Calculated properties

PBEsol gives V8Ni3Pd [#12] a bulk modulus B of 214 GPa.

r²SCAN predicts that Cu3Au-type Pt3Sn (-0.5% equibiaxial strain in (111)) has a volume of 16 Å³/atom. When unstrained Pt3Sn (Pm-3m) is measured, the volume is 16.00 Å³/atom (diffraction).

BEEF-vdW predicts that TaMo5Pt2 [#115] has a heat of formation of -0.1 eV atom⁻¹.

PBEsol on HSE06 bands+SOC gives BeZnSeTe [#160] (+3% [1-100] uniaxial strain) an electron mobility averaged over all directions at 300 K of 644.6 cm²/Vs, a μ_e along the stress axis at 300 K of 661.8 cm²/Vs, a mean transverse electron mobility (⊥ to the loading axis, 300 K) of 636.0 cm²/Vs, a μ_h (300 K, directional average) of 177.5 cm²/Vs, a hole mobility along the stress direction at 300 K of 152.6 cm²/Vs and an average hole mobility perpendicular to the stress at 300 K of 190.0 cm²/Vs.